Simulation summary

crystal & symmetry & system & observed & method & computed energy band gap [eV] \\
\hline
strontium aluminum vanadium oxide (Sr$_2$AlVO$_6$) & Fm$\bar{3}$m & in the Sr$_2$AlTaO$_6$ lattice & - & DFT-HSE06 & 2.50 \\
rubidium cadmium phosphide (RbCdP) & P$\bar{6}$m2 & - & - & WC & 0.16 \\
lead silver selenide (PbAg$_2$Se$_2$) & P$\bar{3}$m1 & - & - & DFT-HSE06 & 0.98 \\
yttrium niobium selenide (YNbSe$_4$) & C2/c & (010)-plane biaxial strain: +2% & - & DFT-HSE06 & 0.47 \\
Ti$_4$S$_5$Te$_3$ & P3m1 & - & - & HSE06+D3(BJ) & 0.00 \\
YScAu2Ga2 & C2/m & - & - & DFT (LDA) & 0.00 \\
Ge$_5$Si$_3$ & Cm & (010)-plane biaxial strain: -2% & - & DFT-r2SCAN & 0.44 \\
Rh$_2$SbAsSe$_2$ & P2$_1$ & - & - & DFT (LDA) & 0.49 \\
Zn3V2O8 & P-1 & at 15 GPa & Zn3V2O8 (Cmce) at ambient pressure: band gap 2.96 eV (powder, UV-vis absorption edge with integrating sphere) & Hartree-Fock & 13.70 \\
HfSSe & P3m1 & (0001)-plane biaxial strain: -1.5% & - & GW (G0W0 from r²SCAN) & 1.42 \\
SnGe$_3$Se$_2$Te$_2$ & R3m & - & - & HISS & 0.78 \\
Lu$_4$SnC$_2$P & P$\bar{6}$m2 & - & - & BEEF-vdW & 0.00 \\
ScGaCO & R$\bar{3}$m & - & - & DD-RSH-CAM & 1.61 \\
Mo$_2$Ru$_4$AgAl intermetallic & R$\bar{3}$m & under uniaxial strain of -3.6% in the [0001] direction, other dimensions fixed & - & TM & 0.00 \\
BaSb$_2$Al$_2$O$_7$ & R32 & +1.2% [11$\bar{2}$0] uniaxial strain & - & GLLB-SC & 5.46 \\
In$_4$Al$_2$NSb$_5$ & Pm & - & - & DFT-r2SCAN & 0.00 \\
L12 PtCu$_3$ & - & - & band gap 0 eV (ordered L1_2, metallic, no gap) & HSE12 & 0.00 \\
CaFe$_2$Al$_3$ intermetallic & P4/mmm & - & - & DFT-HSE06 & 0.00 \\
AlB$_3$P$_2$As$_2$ & P3m1 & (0001)-plane biaxial strain: -2% & - & DFT-PBEsol & 0.00 \\
B2 RuAl & Pm-3m & -3% uniaxial strain along [111] & unstrained RuAl (Pm-3m): band gap 0 eV (metallic, no gap) & DFT-HSE06 & 0.00 \\
Zr4PtCu & Cmmm & - & - & WC & 0.00 \\
manganese zinc selenide (MnZn$_3$Se$_4$) & P$\bar{4}$3m & - & - & DFT (LDA) & 0.85 \\
BeZn$_2$SeTe$_2$ & Imm2 & - & - & DD-RSH-CAM & 2.74 \\
Ba$_2$MgO$_2$Cl$_2$ & C2/m & - & - & M05 & 6.30 \\